Calculated properties

In experiments on Rh2CuO4 (I41/amd) at ambient pressure, the volume is 10.76 Å³/atom (295 K, diffraction). PBEsol gives cubic Rh2CuO4 (under 9 GPa pressure) a V/N of 10.4 Å3/atom. HSE06 gives Ti2LaKO6 (No. 38) (under biaxial strain of +0.5% in the (001) plane) a calculated E_g (direct) of 3.572 eV. PBEsol predicts that MoWSTe3 (No. 44) has a hole eff. mass (directional harmonic avg.) of 0.616 m₀. PBEsol predicts that TiLi4CO6 (No. 5) (ε_biax = -3% in the (001) plane, all other strains zero) (remark: doubtful) has an electron band mass of 2.41 m₀. WC predicts that Zr3CN2 (No. 164) has an electronic DOS in a window of about ±0.4 eV centered on the Fermi energy of 0.299 states/eV per atom. LDA gives GaNaK2Cl6 (No. 225) a calculated E_g of 2.63 eV. Measurements on unstrained Cu2As2O7 (monoclinic) find a density of 4.67 g/cm³. PBE predicts that Cu2As2O7 (No. 5) (under biaxial strain of +2% in the (100) plane) (remark: not the ground state) has a unit-cell parameter a of 7.592 Å, a unit-cell edge length b of 8.515 Å, a unit-cell parameter c of 5.125 Å, a mass density of 4.297 g/cm³, an average nearest-neighbor distance of 1.749 Å and a shortest center-to-vertex distance in the As coordination polyhedron of 1.685 Å. PET-OMat-S (machine-learned potential) gives Ni3Pd3CoMn (No. 115) (under biaxial strain of -1.5% in the (100) plane) a V/N of 12.8 Å3/atom. HSE06 gives LT-PtTiGe a calculated E_g (direct) of 2.513 eV. r²SCAN gives RuTiPb2O6 (No. 123) (remark: doubtful) a V/N of 12.3 Å3/atom. HSE06@PBE gives a sheet of BiSb3S6 a calculated E_g (direct) of 1.536 eV. PBE predicts that Tl-1201 (Sr2CuTlO5) (P4/mmm) has an E_f of -1.56 eV atom⁻¹.